First-principles data

crystal, space group, case, method, remark, volume [Å³/atom], measured
double perovskite La2NiPtO6, -, ferromagnetic order, GGA-PBEsol, -, 12.2, -
NaScTe2, "R-3m, no. 166", -, MS1, -, 29.4, -
Nb11W, Immm, -0.75% uniaxial strain along [010], PET-MAD-S 1.6 (machine-learned potential), -, 18.0, -
Cs3SO4H, P-43m, -, r2SCAN+rVV10, -, 23.0, -
NaLiZnS2, "P3m1, no. 156", +1.5% biaxial strain parallel to (0001), rSCAN, -, 18.5, -
Au4Cu3In, "I4/mmm, no. 139", under uniaxial strain of +2.4% in the [100] direction, PET-OMAD-S (machine-learned potential), -, 15.4, -
BaCaF2, R-3m, -, GGA-PBEsol, -, 25.5, -
ScSnH5, "Immm, no. 71", -, PET-MAD-S 1.6 (machine-learned potential), -, 12.9, -
HfCoCu4, "F-43m, no. 216", -, r²SCAN, doubtful, 13.0, -
BeZnTe2, "P-4m2, no. 115", +1.5% biaxial strain parallel to (001), PET-OMat-S+D3(BJ) (machine-learned potential), -, 25.2, -
C16H11ClO, "P1, no. 1", under uniaxial strain of +2.25% in the [010] direction, rVV10, -, 9.9, "unstrained C16H11ClO (P1): volume 10.22 Å³/atom (100 K, diffraction)"
Ni5GaP, P4/mmm, +1% biaxial strain in the (100) plane, HSE, -, 11.3, -
Zr4P, "Pm-3m, no. 221", -, OFR2, -, 23.3, -
In4AlAsSb4, "R3m, no. 160", -1.5% biaxial strain parallel to (0001), r²SCAN, -, 32.0, -
MoNbCN, "P4/mmm, no. 123", -, PET-OMat-S (machine-learned potential), -, 10.8, -
NbPd, "P2/m, no. 10", -, SCAN, -, 15.9, -
Ta6AgAu, "Pm-3, no. 200", -, SG4, -, 17.4, -
Sr2PtCoSi2, "P-4m2, no. 115", -0.8% biaxial strain parallel to (001), MACE-MPA-0 (machine-learned potential), doubtful: it relaxed to a cell whose proportions differ from the given one's by over 8%, 23.6, -
NaLiHgTe2, I-4m2, -, GGA-PBEsol, -, 28.2, -
TaMnNi5Rh, "Pmmm, no. 47", under uniaxial strain of -0.8% in the [010] direction, MS1, -, 11.9, -
ordered Ga0.8Al0.2P, "I-4m2, no. 119", -, GFN1-xTB (tight binding), -, 22.3, -
Nb2ReS3Se3, "Cm, no. 8", -, r2SCAN+rVV10, -, 20.1, -
Ca2V2Ni11Pd, "I4/mmm, no. 139", P = 4 GPa, GGA-PBEsol, -, 12.1, -
Co9ZnGa2, P4/mmm, -4.5% biaxial strain in the (001) plane, GGA-PBEsol, -, 10.7, -